DFT results

HSE06+D3(BJ) gives a neutral Cl interstitial in ScHCl in R-3m (24-atom cell, from the pure elements) (remark: doubtful: it includes the strain energy of another functional's geometry) a defect formation enthalpy ΔH<sub>f</sub> of 1.46 eV.
LDA gives a neutral In-on-Se antisite (3-fold site) in In5Se8 in I-4m2 (26-atom cell) a DOS near E<sub>F</sub> (about ±0.4 eV) of 0.176 states/eV per atom.
TASK predicts that the (001) surface plane of ZnCsI<sub>3</sub> in C2/m (12.3 Å film) has a VBM depth below vacuum of 6.22 eV.
HSE06 gives the Si<sub>Ga</sub> defect (site 3 of 3) in AlGa<sub>3</sub>NP<sub>3</sub> in Pmm2 (1 in 12) (remark: doubtful: it includes the strain energy of another functional's geometry) a substitution energy E<sub>sub</sub> of 1.33 eV.
r²SCAN gives Ga2S3 in I41md a formation enthalpy of -0.80 eV atom⁻¹. Measurements on Ga2S3 (Cc) find a formation enthalpy of -516 kJ/mol (298 K, thermochemical tables).
OFR2 gives the Be<sub>Ni</sub> defect in B20 nickel monosilicide (1 in 16) (remark: doubtful: it includes the strain energy of another functional's geometry) a substitution energy E<sub>sub</sub> of 2.22 eV.
TASK predicts that a (100) film of CuAuRb<sub>2</sub>Te<sub>2</sub> (about 8 Å thick (on the ordered crystal's own axes)) (remark: doubtful) has an absorptance of the freestanding film at 589 nm of 0.956 %.
HSE06 gives the (101) surface plane of Hg<sub>2</sub>SiS<sub>4</sub> in I-42m (5.0 Å film) a surface energy per unit area of 0.09 J m⁻².
HSE06 predicts that the (100) surface plane of Sn<sub>4</sub>Ir<sub>4</sub>In<sub>2</sub>Ba in I-42m (10.6 Å film) has a work function Φ of 4.18 eV.
HSE06 gives a neutral Ga vacancy (site 2 of 3) in Ga7P6As in R3 (28-atom cell) (remark: doubtful: a missing or small moment may come from starting with too little spin, or none) a theoretical largest gap near E<sub>F</sub> of 1.925 eV and a theoretical E<sub>gap</sub> (HOMO-LUMO) of 0.000 eV.
HSEsol+SOC predicts that purple plague (AuAl2) in Fm-3m has a DOS near E<sub>F</sub> (about ±0.4 eV) of 0.253 states/eV per atom.
r²SCAN predicts that the (110) surface plane of Bi<sub>3</sub>CuO<sub>6</sub> in P2/m (6.3 Å film) has a CBM depth below vacuum of 4.34 eV.
PET-OMAD-S (machine-learned potential) predicts that Ga substituting for Al (site 2 of 3) in Al3B2P5 in R3m (1 in 9) has a substitution energy E<sub>sub</sub> of 0.19 eV.
r²SCAN gives SnCaBaSb<sub>2</sub> in C2 (remark: doubtful: it includes the strain energy of another functional's geometry) an excess enthalpy over a mechanical mixture of Immm Ba<sub>2</sub>SnSb<sub>2</sub> and Immm Ca<sub>2</sub>SnSb<sub>2</sub> of 41.40 meV/atom.
r²SCAN+D3(BJ)-ATM gives a neutral Ge-on-V antisite (site 2 of 3) in TiV3C2Ge2 in P3m1 (32-atom cell, from the pure elements) a defect formation enthalpy ΔH<sub>f</sub> of 4.92 eV.
r²SCAN+D3(BJ) gives Al<sub>2</sub>VCl<sub>8</sub> in C2/c a unit-cell parameter a of 16.90 angstrom, a cell parameter along the b axis of 7.553 angstrom and a c-axis lattice parameter of 11.62 angstrom.
revTPSS predicts that Cu substituting for Cr in WCr4Ga in F-43m (1 in 16) has a DOS near E<sub>F</sub> (about ±0.4 eV) of 0.729 states/eV per atom.
PBEsol predicts that BiGaIn<sub>6</sub> in P4/mmm has a volume per atom of 25.5 Å³ per atom.
r²SCAN gives P substituting for N (site 4 of 4) in VW4CN4 in P3m1 (1 in 16) a unit-cell parameter a of 2.876 angstrom, a c-axis lattice parameter of 14.19 angstrom, a mean dopant–neighbour distance over the 6 closest atoms of 2.332 angstrom and a lattice volume change on a per-atom basis of 2.431 %.
HSE06 predicts that a neutral Sc-on-Y antisite (site 2 of 4) in Y4ScSe7 in Cm (36-atom cell, from the pure elements) (remark: doubtful: it includes the strain energy of another functional's geometry) has a defect formation enthalpy ΔH<sub>f</sub> of 0.56 eV.
HSE06+D3 predicts that a sheet of SbAsTe<sub>3</sub> in C2/m (2 layers) has a CBM depth below vacuum of 4.19 eV.
mBJ predicts that Fe2P2O7 in C2/m has a largest local spin magnetic moment μ<sub>spin</sub> of 3.760 μB.
r²SCAN predicts that the (110) surface plane of Al<sub>5</sub>Pt<sub>4</sub>Rh in P4/m (19.1 Å film) has a ⟨d<sub>NN</sub>⟩ of 2.565 angstrom, a height difference between the highest and lowest nuclei in the film of 17.88 angstrom and a shortest interatomic distance of 2.487 angstrom.
HSE06 gives the V<sub>Al</sub><sup>×</sup> defect (next to 5 Al, 4 Cu and 2 Ru) in Al<sub>5</sub>Cu<sub>4</sub>Ru in Cm (30-atom cell) a DOS near E<sub>F</sub> (about ±0.4 eV) of 0.285 states/eV per atom.